First-principles data

SevenNet-l3i5 (machine-learned potential) run on ordered Sn0.1Si0.4Ge0.5 [Cm] (remark: without LO-TO splitting) finished: top zone-centre optical mode = 344 cm⁻¹
PET-OMat-S (machine-learned potential) run on Pb2Sn2Se3Te [Pmmm] finished: mean atomic volume = 30 Å³/atom
PBE+D3(BJ) run on BiTeCl [P63mc], +2% biaxial strain in the (0001) plane finished: min. optical phonon freq. at Γ (imag. as negative) = 19.17 cm⁻¹
rVV10 run on PtSnS2Se2 [P3m1] finished: compression modulus = 44 GPa
DFT (LDA) run on ordered MgS0.5Se0.5 [Cm] finished: harmonic mean of the directional hole effective masses = 0.602 m_e
MACE-MPA-0 (machine-learned potential) run on La-Ag-Tl-Cd compound La2Ag4TlCd [P4/mmm] finished: compression modulus = 54 GPa
PET-MAD-S 1.6 (machine-learned potential) run on AlTi4N3 MAX phase, ε_[11-20] = +1.2%, uniaxial finished: mean atomic volume = 11 Å³/atom; vs expt.: unstrained AlTi4N3 (P63/mmc): volume = 11.33 Å³/atom (diffraction)
rigid-ion Morse (force field) run on ordered Ge0.5Sn0.5O2 [P21/c], biaxially strained by +1.6% in the (001) plane finished: min. optical phonon freq. at Γ (imag. as negative) = 153.3 cm⁻¹
DFT-PBE run on ZrHfGe2O8 [C2/m] finished: shortest Hf–neighbor distance in the first coordination shell = 2.055 angstrom, distance from hafnium to the furthest atom in its first coordination sphere = 2.115 angstrom
DFT-PBEsol run on Co-Cu-Ni compound Co2CuNi [Cmmm] finished: ΔE_f = 0.1 eV per atom
DFT-HSE06 run on LuNbO4 [P-4m2] finished: calculated bandgap = 3.0 eV
DFT-r2SCAN run on ordered W0.75Mo0.25O3 [I4mm], +1.6% strain along [001], no Poisson relaxation (remark: doubtful) finished: harmonic mean of the directional hole effective masses = 1.605 m_e
DFT-r2SCAN run on PbBi2Te4 (lead bismuth telluride), isolated sheet finished: IP = 5.6 eV
PET-MAD-S 1.6+D3(BJ) (machine-learned potential) run on WZ aluminium arsenide finished: ΔE_f = -0.6 eV per atom; vs expt.: AlAs (F-43m): formation enthalpy = -120 kJ/mol (298 K, thermochemical tables)
DFT-r2SCAN run on TlSe [I4/mcm] finished: mean atomic volume = 28 Å³/atom
MACE-MPA-0 (machine-learned potential) run on YScAlN3 (yttrium scandium aluminum nitride) [P3m1] finished: compression modulus = 181 GPa
DFT (LDA) run on WReS4 (tungsten rhenium sulfide), isolated sheet, uniaxial ΔL/L_0 = -1% along the in-plane direction orthogonal to a shortest lattice vector finished: lateral strain ε_lat (in-plane) = 0.251 %
rev-vdW-DF2 run on As2STe2 [Cm] finished: mean atomic volume = 27 Å³/atom
DFT-PBE run on GaBiO4 (gallium bismuth oxide) [P3121] (remark: doubtful) finished: average ε_∞ = 5.054, n_avg (long-wavelength limit, mean over directions) = 2.248
DFT-PBEsol run on PbSb2O6-type calcium metaantimonate [P-31m], biaxially strained by +1.6% in the (10-10) plane finished: harmonic mean of the directional hole effective masses = 3.409 m_e, E(ε) − E(0) = 3.494 meV/atom, average in-plane stress (σ_xx + σ_yy)/2 (tensile > 0) = 2.645 GPa
MACE-MPA-0 (machine-learned potential) run on BaCaNb2O6 (barium calcium niobium oxide) [P4/mmm] finished: compression modulus = 170 GPa
DFT (LDA) run on HfZrNbN3 (hafnium zirconium niobium nitride) [Imm2] finished: calculated bandgap = 0.0 eV
DFT-PBEsol run on Ta3Ru3P2 (tantalum ruthenium phosphide) [Pm] finished: ΔE_f = -0.4 eV per atom
DFT-PBE run on Ba2PbO4 [Pbam] finished: calculated direct gap E_g,dir = 1.688 eV
PET-MAD-S 1.6 (machine-learned potential) run on Ti-Al compound Ti3Al5 [Pmmm], biaxially strained by +2% in the (010) plane finished: mean atomic volume = 16 Å³/atom
DFT-PBE run on VSeTe, isolated sheet (remark: doubtful: the gap is so narrow that the bands may be inverted) finished: harmonic mean of the directional hole effective masses = 0.889 m_e
DFT-PBE run on Li2ZrMoO6 [R3], at 7.5 GPa finished: mean atomic volume = 10 Å³/atom
Tersoff (force field) run on ordered Ge0.3Si0.7 [R3m], biaxially strained by -1% in the (0001) plane finished: mean atomic volume = 20 Å³/atom
DFT (LDA) run on AgZr2 [Cmmm] (remark: doubtful: it includes the strain energy of another functional's geometry) finished: ΔE_f = 0.0 eV per atom
DFT (LDA) run on γ-titanium monoaluminide finished: compression modulus = 128 GPa; vs expt.: TiAl (γ, P4/mmm): bulk modulus = 111 GPa
GFN1-xTB (tight binding) run on AlB5N4P2 [Amm2] finished: mean atomic volume = 12 Å³/atom
MACE-MPA-0 (machine-learned potential) run on In3As2Sb [Imm2] finished: Debye temperature from elastic constants = 191.8 K